Q: What does LDA give for Zr3S4Se2 [P3m1, No. 156] (remark: doubtful: it includes the strain energy of another functional's geometry)?
A: The formation energy from the elements is -1.57 eV per atom.

Task: estimate the HSE06 result for Cu3C [P6_322, No. 182].
Answer: formation energy from the elements 0.68 eV per atom

Task: estimate the vdW-DF-cx result for Pb6SSeTe4 [P3m1, No. 156] (remark: doubtful: it includes the strain energy of another functional's geometry).
Answer: formation energy from the elements -0.43 eV per atom

Task: estimate the r2SCAN result for Hf3S2Se3Te [Cm] (remark: doubtful: it includes the strain energy of another functional's geometry).
Answer: formation energy from the elements -1.34 eV per atom

Task: estimate the HSE06 result for In2Al2NSb3 [P3m1, No. 156].
Answer: formation energy from the elements 0.07 eV per atom

Q: What does r2SCAN+SOC give for Ti6AgSn2 [P-62m, No. 189]?
A: The formation energy from the elements is -0.15 eV per atom.

Q: What does r2SCAN give for LuSc3In4 [I4/mmm, No. 139]?
A: The formation energy from the elements is -0.53 eV per atom.

Q: What does MACE-MPA-0 (machine-learned potential) give for VFe2Ni [R-3m, No. 166]?
A: The formation energy from the elements is 0.07 eV per atom.

Q: What does HSE06 give for Mg2Hg2RhNi [C2, No. 5]?
A: The formation energy from the elements is -0.28 eV per atom.

Q: What does HSE06 give for SrZn2Ag3 [P6/mmm] (remark: doubtful: it includes the strain energy of another functional's geometry)?
A: The formation energy from the elements is -0.21 eV per atom.

Q: What does vdW-DF-cx give for CaZnO2 [P3121]?
A: The formation energy from the elements is -2.44 eV per atom.

Task: estimate the PBEsol result for CsCdClBr2 [P2_1/m, No. 11].
Answer: formation energy from the elements -1.42 eV per atom

Q: What does LDA give for NaBa2SbO [P4/mmm, No. 123] (remark: doubtful: it includes the strain energy of another functional's geometry)?
A: The formation energy from the elements is -1.63 eV per atom.

Q: What does PBEsol give for NaBe4P3 [R-3m, No. 166]?
A: The formation energy from the elements is -0.34 eV per atom.

Task: estimate the LDA result for Sr2NiGe [R3m].
Answer: formation energy from the elements -0.44 eV per atom

Q: What does HSE06 give for In4N2PBi [P3m1, No. 156]?
A: The formation energy from the elements is 0.18 eV per atom.

Task: estimate the PET-MAD-S 1.6 (machine-learned potential) result for LaRu2Ga3 [P6/mmm, No. 191].
Answer: formation energy from the elements -0.52 eV per atom

Task: estimate the PBEsol result for Ba3La [Pmm2, No. 25].
Answer: formation energy from the elements 0.15 eV per atom

Q: What does RPA@r2SCAN give for Ta2AlC [R3m, No. 160]?
A: The formation energy from the elements is -0.59 eV per atom.

Q: What does r2SCAN+rVV10 give for La2CoCuC [P4/mmm]?
A: The formation energy from the elements is -0.18 eV per atom.

Q: What does BEEF-vdW give for TiNbSi4 [F222, No. 22]?
A: The formation energy from the elements is -0.53 eV per atom.

Task: estimate the PBEsol result for fct iron platinum.
Answer: formation energy from the elements -0.20 eV per atom
As measured, FePt (P4/mmm) has a formation enthalpy of -45.9 kJ/mol, or -0.238 eV per atom (give or take 0.02).

Task: estimate the HSE06 result for Ga5P4Sb [I-4m2].
Answer: formation energy from the elements -0.42 eV per atom

Q: What does r2SCAN+SOC give for Ag3Pt [I4/mmm]?
A: The formation energy from the elements is 0.01 eV per atom.

Task: estimate the r2SCAN result for Heusler FeCo2Ge [Fm-3m, No. 225].
Answer: formation energy from the elements -0.22 eV per atom
In the lab, it shows a formation enthalpy of -46 kJ/mol (give or take 0.022, at 298 K, by direct synthesis calorimetry).

Q: What does AM05 give for V2Pt3 [I4/mmm, No. 139]?
A: The formation energy from the elements is -0.57 eV per atom.

Q: What does OFR2 give for InB4Sb5 [Imm2, No. 44]?
A: The formation energy from the elements is 0.33 eV per atom.

Q: What does rMS-RPBEl give for ordered Hf0.5Ti0.5Si [Pmn2_1, No. 31] (remark: doubtful: it includes the strain energy of another functional's geometry)?
A: The formation energy from the elements is -0.76 eV per atom.

Task: estimate the PBEsol result for TiAl3-type TaNi3.
Answer: formation energy from the elements -0.39 eV per atom

Task: estimate the LDA result for Na2Pt [Fm-3m].
Answer: formation energy from the elements 0.20 eV per atom

Task: estimate the optB88-vdW result for TaPt8 [I4/mmm, No. 139].
Answer: formation energy from the elements -0.42 eV per atom

Task: estimate the PET-OMat-S (machine-learned potential) result for Ba2NiCuAs2 [P-6m2, No. 187].
Answer: formation energy from the elements -0.71 eV per atom